DFT results

## AlTi (P63/mmc)
MACE-MPA-0 (machine-learned potential) results
volume per atom: 16.4 A^3/atom

## cubic Laves phase ZrZn$_2$
PET-OMat-S (machine-learned potential) results
volume per atom: 17.0 A^3/atom
experiment: volume 16.86 Å³/atom (diffraction)

## cubic LaB$_6$ (lanthanum hexaboride) (Pm$\bar{3}$m), under uniaxial strain of +1% in the [001] direction
PBEsol results
volume per atom: 10.2 A^3/atom
experiment: unstrained LaB6 (Pm-3m): volume 10.26 Å³/atom (diffraction)

## Si2GeSn (P-4m2), -0.5% biaxial strain in the (001) plane
r2SCAN results
volume per atom: 24.0 A^3/atom

## SiGe (Pmma), -1% biaxial strain in the (001) plane
LAK results
volume per atom: 21.8 A^3/atom

## tetragonal ordered Ge$_{0.5}$Si$_{0.5}$C (P$\bar{4}$m2)
PBE results
volume per atom: 11.4 A^3/atom

## Ti2VCN2 (I4/mmm)
optB86b-vdW results
volume per atom: 9.3 A^3/atom

## tetragonal TiSiC$_2$ (P$\bar{4}$m2)
PBEsol results
volume per atom: 11.6 A^3/atom

## AlB2-type zirconium diboride (P6/mmm), (11$\bar{2}$0) biaxial strain, ε = -2.4%
PBE results
volume per atom: 9.8 A^3/atom
experiment: unstrained ZrB2 (P6/mmm): volume 10.18 Å³/atom (diffraction)

## tetragonal PdMg (P4/mmm)
SevenNet-0 (machine-learned potential) results
remark: doubtful: it relaxed to a cell whose proportions differ from the given one's by over 8%
volume per atom: 16.2 A^3/atom
experiment: PdMg (Pm-3m): volume 15.19 Å³/atom (diffraction)

## CdTe (cadmium telluride), under uniaxial strain of +1.6% in the [110] direction
PBEsol results
volume per atom: 34.4 A^3/atom
experiment: unstrained CdTe (F-43m): volume 34.01 Å³/atom (diffraction)

## tetragonal Na$_2$ClF (P4/mmm)
PBEsol results
volume per atom: 17.9 A^3/atom

## oldhamite (calcium sulphide), external pressure of 4 GPa
PET-OMAD-S (machine-learned potential) results
volume per atom: 21.0 A^3/atom
experiment: CaS (Fm-3m) at ambient pressure: volume 23.03 Å³/atom (diffraction)

## tetragonal Sc$_2$GaN$_3$ (I4/mmm)
LDA results
volume per atom: 10.4 A^3/atom

## cubic LaIn$_3$ (Pm$\bar{3}$m)
vdW-DF-C09 results
volume per atom: 26.4 A^3/atom

## fluorite-type AuIn$_2$
SevenNet-0 (machine-learned potential) results
volume per atom: 25.0 A^3/atom
experiment: volume 22.91 Å³/atom (diffraction)